We ran DFT-PBEsol on Pt1 Se1 (space group No. 160) (+1% biaxial strain parallel to (0001)) (remark: without LO-TO splitting) and found that its highest-frequency Γ mode without LO–TO splitting is 232 cm⁻¹.
We ran DFT (r2SCAN) on Be2 Hg1 Mg1 Se4 (space group No. 82) (remark: without LO-TO splitting) and found that its highest-frequency Γ mode without LO–TO splitting is 496 cm⁻¹.
When MgRuNi2C (space group P4/mmm) is calculated with PET-OMat-S (machine-learned potential) (remark: without LO-TO splitting), the highest-frequency Γ mode without LO–TO splitting is 538 cm⁻¹.
We ran MACE-MPA-0+D3(BJ) (machine-learned potential) on MgTe (space group R-3m) (+1% biaxial strain in the (0001) plane) (remark: without LO-TO splitting) and found that its highest-frequency Γ mode without LO–TO splitting is 248 cm⁻¹.
We ran DFT-PBEsol on Co1 Pt3 (space group No. 12) (remark: without LO-TO splitting) and found that its highest-frequency Γ mode without LO–TO splitting is 218 cm⁻¹.
We ran rVV10 on Hf2 S1 Se3 (space group No. 12) (remark: without LO-TO splitting) and found that its highest-frequency Γ mode without LO–TO splitting is 281 cm⁻¹.
We ran DFT-PBEsol on Ca2 N2 S1 (space group No. 15) (uniaxial [010] strain of +0.8%) (remark: without LO-TO splitting) and found that its highest-frequency Γ mode without LO–TO splitting is 1577 cm⁻¹.
We ran DFT (r2SCAN) on As1 In2 N1 (space group No. 123) (at 2 GPa) (remark: without LO-TO splitting) and found that its highest-frequency Γ mode without LO–TO splitting is 270 cm⁻¹.
When Co2 V1 (space group No. 71) is calculated with PET-OMat-S (machine-learned potential) (remark: without LO-TO splitting), the highest-frequency Γ mode without LO–TO splitting is 249 cm⁻¹.
We ran DFT (LDA) on r-boron nitride (space group No. 160) (at 4.5 GPa) (remark: without LO-TO splitting) and found that its highest-frequency Γ mode without LO–TO splitting is 1435 cm⁻¹. In experiments on BN (rhombohedral, ABC stacking, R3m) at ambient pressure, the highest zone-centre phonon is 1366 cm⁻¹ (powder, Raman spectroscopy).
When Na2CuTaS4 (space group I-42m) is calculated with PET-OMat-S (machine-learned potential) (remark: without LO-TO splitting), the highest-frequency Γ mode without LO–TO splitting is 412 cm⁻¹.
We ran PET-OMat-S (machine-learned potential) on Ge1 Ni2 Pr1 Si1 (space group No. 63) (remark: not the ground state; without LO-TO splitting) and found that its highest-frequency Γ mode without LO–TO splitting is 339 cm⁻¹.
We ran PET-OMAD-S (machine-learned potential) on Sc2S2Te (space group Immm) (remark: without LO-TO splitting) and found that its highest-frequency Γ mode without LO–TO splitting is 324 cm⁻¹.
When S5 Se3 Sn3 Ti1 (space group No. 156) is calculated with r2SCAN+rVV10 (remark: without LO-TO splitting), the highest-frequency Γ mode without LO–TO splitting is 359 cm⁻¹.
We ran DFT (r2SCAN) on Cu6 Mo1 S4 Se4 Sn1 (space group No. 44) (remark: without LO-TO splitting) and found that its highest-frequency Γ mode without LO–TO splitting is 428 cm⁻¹.
When Ga1 Ge1 Na1 O4 (space group No. 82) is calculated with DFT (LDA) (remark: doubtful: it relaxed to a cell whose proportions differ from the given one's by over 8%; without LO-TO splitting), the highest-frequency Γ mode without LO–TO splitting is 796 cm⁻¹.
We ran DFT (r2SCAN) on As1 La2 Sb1 (space group No. 123) (remark: without LO-TO splitting) and found that its highest-frequency Γ mode without LO–TO splitting is 151 cm⁻¹.
When gold(II) sulfate (space group No. 82) is calculated with DFT (r2SCAN) (remark: without LO-TO splitting), the highest-frequency Γ mode without LO–TO splitting is 1024 cm⁻¹.
We ran r2SCAN+D3(BJ) on 3R-NbS2 (space group R3m) (+2.25% shear strain between [11-20] and [1-100]) (remark: without LO-TO splitting) and found that its highest-frequency Γ mode without LO–TO splitting is 392 cm⁻¹. As measured, unstrained NbS2 (3-layer polytype, R3m) has a highest zone-centre phonon of 450 cm⁻¹ (Raman spectroscopy).
We ran PET-OMat-S (machine-learned potential) on MnCo2Sn (space group Fm-3m) (+3.38% shear strain between [110] and [001]) (remark: without LO-TO splitting) and found that its highest-frequency Γ mode without LO–TO splitting is 257 cm⁻¹.
When C3 Ga1 N1 Sn3 (space group No. 6) is calculated with DFT-PBEsol (remark: without LO-TO splitting), the highest-frequency Γ mode without LO–TO splitting is 688 cm⁻¹.
We ran hybrid DFT (HSE06) on Al1 Ca1 Sr1 (space group No. 129) (remark: without LO-TO splitting) and found that its highest-frequency Γ mode without LO–TO splitting is 208 cm⁻¹.
When Li2HfCl6 (space group R-3) (-2% uniaxial strain along [11-20]) is calculated with rVV10 (remark: without LO-TO splitting), the highest-frequency Γ mode without LO–TO splitting is 322 cm⁻¹.
When Ag1 H4 Mo1 N1 Se4 (space group No. 82) (same cell size and shape as AgH4MoNS4) is calculated with r2SCAN+D3(BJ) (remark: without LO-TO splitting), the highest-frequency Γ mode without LO–TO splitting is 3351 cm⁻¹.